At the PBE level, MgZn2O3 (Cmc2_1) (+1.6% axial strain in the [010] direction) shows a volume of 12 Å³ per atom.

According to PBEsol, In2Ga3P2As3 (Imm2) (-1.5% axial strain in the [001] direction) has a volume of 24 Å³ per atom.

At the PBEsol level, PtPdNi2Ge4 (Pm) (-3.6% axial strain in the [010] direction) shows a volume of 15 Å³ per atom.

At the PBE level, cubic monostrontium ruthenate (remark: doubtful) shows a volume of 13 Å³ per atom. When SrRuO3 (Pnma) is measured, the volume is 12.08 Å³/atom (diffraction).

At the r²SCAN level, WMoGe2Si2 (Cm) shows a volume of 14 Å³ per atom.

At the r²SCAN level, brannerite-type thorium titanate (+3% axial strain in the [001] direction) shows a volume of 13 Å³ per atom. Measurements on unstrained ThTi2O6 (C2/m) find a volume of 12.84 Å³/atom (diffraction).

According to r²SCAN, thortveitite-type indium digermanate (C2/m) (+2.4% axial strain in the [001] direction) has a volume of 13 Å³ per atom. In experiments on unstrained In2Ge2O7 (C2/m), the volume is 12.73 Å³/atom (300 K, diffraction).

According to PET-MAD-S 1.6 (machine-learned potential), AlB4N5 (R3m) has a volume of 7 Å³ per atom.

At the PBE+D3(BJ) level, Bi2Sb2Se3Te3 (R3m) shows a volume of 30 Å³ per atom.

At the PBE level, In3P2Sb (P3m1) (under biaxial strain of +2% in the (0001) plane) shows a volume of 31 Å³ per atom.

According to BLYP, rutile hafnium dioxide has a volume of 13 Å³ per atom. When HfO2 (P21/c) is measured, the volume is 11.53 Å³/atom (diffraction).

At the PET-MAD-S 1.6 (machine-learned potential) level, C15 ZrW2 (+1.2% axial strain in the [111] direction) shows a volume of 19 Å³ per atom. Experimentally, unstrained ZrW2 (Fd-3m) has a volume of 18.40 Å³/atom (diffraction).

According to PBE, ZrWTi2N4 (P-3m1) has a volume of 11 Å³ per atom.

According to r²SCAN, Ti3VSi2Ge2 (Pmmm) (at 12 GPa) has a volume of 14 Å³ per atom.

At the PBEsol level, LuScSi2O7 (C2) (under biaxial strain of -1.6% in the (010) plane) shows a volume of 12 Å³ per atom.

According to PBE, Ba2SnPbO6 (Fm-3m) (under biaxial strain of +1% in the (001) plane) has a volume of 16 Å³ per atom.

According to PET-MAD-S 1.6 (machine-learned potential), SiGe5P8 (Pm) has a volume of 23 Å³ per atom.

At the BKS (force field) level, silicon(IV) oxide (I4/mmm) shows a volume of 18 Å³ per atom. When SiO2 (P3121) is measured, the volume is 12.62 Å³/atom (diffraction).

According to PET-OMAD-S+D3(BJ) (machine-learned potential), Cd3Se2Te (Cmc2_1) (-1.2% axial strain in the [100] direction) has a volume of 29 Å³ per atom.

According to PBE, Hf2GeSiO8 (Pmmm) has a volume of 11 Å³ per atom.

According to r²SCAN, Nb4C3Si MAX phase has a volume of 13 Å³ per atom.

At the PBEsol level, Hf3TiC4 (Pmmm) (-1% biaxial strain in the (001) plane) shows a volume of 12 Å³ per atom.

At the r²SCAN level, Tl2BiAsSnS6 (P3) shows a volume of 27 Å³ per atom.

According to PBE+D3(BJ), t-tellurium (under biaxial strain of +0.75% in the (0001) plane) has a volume of 32 Å³ per atom. As measured, unstrained Te (P3121) has a volume of 33.94 Å³/atom (diffraction).